compound, symmetry, case, theory, remark, volume [Å³/atom], observed
2H-NbSe2, -, -, r²SCAN+rVV10, -, 22.7, volume = 21.44 Å³/atom (diffraction)
CsAlBiH, "P3m1, no. 156", -, PET-MAD-S 1.6 (machine-learned potential), -, 30.2, -
RhSi2, "Fm-3m, no. 225", -, revTPSS, -, 15.0, -
Sr3LaO4, "C2/m, no. 12", -, SOGGA, -, 16.6, -
BeTe, "P42/mnm, no. 136", 4 GPa, LDA, -, 21.2, -
Cs2AgAuTiS4, "C222, no. 21", 1.5 GPa, r2SCAN, -, 26.6, -
Na2Pt2P2S7O, "Cm, no. 8", -, r2SCAN, -, 23.0, -
MoNi2Al, "P4/mmm, no. 123", -, r2SCAN, -, 12.3, -
ScSb, P63/mmc, at 0.5 GPa, HSE06, -, 25.6, ScSb (Fm-3m) at ambient pressure: volume = 25.14 Å³/atom (diffraction)
LaCu4In, "Cmmm, no. 65", -, SOGGA, -, 16.8, -
MnAl2, "P6/mmm, no. 191", -, r2SCAN, not the ground state, 15.1, -
L10 AuCu, P4/mmm, -, AM05, -, 14.2, volume = 14.39 Å³/atom (diffraction)
Bi2OSe2, "C2/m, no. 12", -, SevenNet-0+D3(BJ) (machine-learned potential), -, 23.5, -
GaAl2P3, P3m1, -3.6% biaxial strain in the (0001) plane, GFN1-xTB (tight binding), -, 20.6, -
Mg2Ga2PN, "Imma, no. 74", -, BEEF-vdW, -, 17.1, -
ordered BeSe0.75S0.25, "Amm2, no. 38", -, PBEsol, -, 16.9, -
Sc2PdAg, "P4/mmm, no. 123", -, rVV10, -, 19.4, -
SnSi5, "P2/m, no. 10", -, r2SCAN, -, 22.2, -
NiAs-type MgTe, P63/mmc, -, PBEsol, -, 25.8, MgTe (P63mc): volume = 32.42 Å³/atom (diffraction)
ScBiS2, "C2/c, no. 15", [010] axis strained uniaxially by -2.4%, PBEsol, -, 23.6, -
In4GaAs4Sb, I-4m2, +0.75% biaxial strain in the (001) plane, PBEsol, -, 28.4, -
NaGaSi, "P63/mmc, no. 194", -, HSE06, -, 22.9, -
NaMnO2, P2/c, -, r2SCAN, -, 10.7, NaMnO2 (C2/m): volume = 10.70 Å³/atom (diffraction)
ZrAuCd4, "P6/mmm, no. 191", -, PBEsol, -, 19.7, -